First-principles data

Task: estimate the LAK result for rhombohedral VTa₂N₃ (R32).
Answer: volume 10 Å3/atom

Q: What does r2SCAN+D3(BJ)-ATM give for tetragonal Sn₂AlTi₅ (I4/mcm)?
A: The volume is 18 Å3/atom.

Task: estimate the r2SCAN meta-GGA result for monoclinic Si₂C (P2/m).
Answer: volume 13 Å3/atom

Task: estimate the PET-OMAD-S (machine-learned potential) result for orthorhombic Al₄CuPdY₂ (Amm2).
Answer: volume 18 Å3/atom

Q: What does rev-vdW-DF2 give for trigonal TiHf₂Se₆ (P3̄1m)?
A: The volume is 24 Å3/atom.

Task: estimate the r2SCAN meta-GGA result for rhombohedral BiCd₂SbO₆ (R3).
Answer: volume 14 Å3/atom

Q: What does SevenNet-l3i5 (machine-learned potential) give for wolframite-type NbGaO₄?
A: The volume is 11 Å3/atom.
In the lab, NbGaO4 (C2) shows a volume of 12.59 Å³/atom (diffraction).

Q: What does optPBE-vdW give for tetragonal Sn₇Au₆In₂Sr₄Ge (I4̄2m)?
A: The volume is 27 Å3/atom.

Task: estimate the SevenNet-l3i5 (machine-learned potential) result for tetragonal Pb₂AlTi₅ (I4/mcm).
Answer: volume 19 Å3/atom

Task: estimate the r2SCAN meta-GGA result for monoclinic Sc₆Sb₅Te (C2/m).
Answer: volume 25 Å3/atom

Task: estimate the DFT (PBEsol) result for tetragonal Zn₂HfMg (P4/mmm).
Answer: volume 17 Å3/atom

Task: estimate the PET-OMat-S (machine-learned potential) result for monoclinic SnPd₆Sr₂ (C2/m).
Answer: volume 21 Å3/atom